First-principles data

With DFT (PBE), we obtain for EuTl3 (space group Pm-3m) a ΔEf of -0.28 eV/atom.

Calculations on TiHgTl2Se4 (space group P2/m, #10) with r2SCAN+rVV10 yield a volumetric mass density of 7.97 g/cc, an energy above the lowest-energy combination of other phases of 78 meV atom⁻¹, a cohesive energy Ec of 3.30 eV/atom and a D(EF) of 0.11 per eV per atom.

Calculations on Fe3Rb4Cl12 (space group I4/mmm, #139) with hybrid DFT (HSE06) yield a highest magnetic moment on any atom of 4.03 μB and a magnetization of 0.00 T.

Calculations on Sr3Ni2O6 (space group C2/c) with r2SCAN+U yield a volumetric mass density of 5.58 g/cc and an energy above the lowest-energy combination of other phases of 60 meV atom⁻¹.

Calculations on C6O2N4S2 (space group P-1, #2) with r2SCAN+D4 yield a cell volume per atom of 13.4 Å³/atom.

With DFT (r2SCAN), we obtain for Bi2AgNaS4 (space group P2/m, #10) a cell volume per atom of 23.0 Å³/atom.

With DFT (PBE), we obtain for CuSiO3 (copper(II) metasilicate) (space group Pmma, #51) a ΔEf of -1.82 eV/atom.

When AgF (Fm-3m) is measured, the formation enthalpy is -205 kJ/mol (at 298 K, from a thermochemical table). Calculations on rock-salt silver monofluoride (space group Fm-3m, #225) with DFT (PBE) yield a ΔEf of -0.93 eV/atom.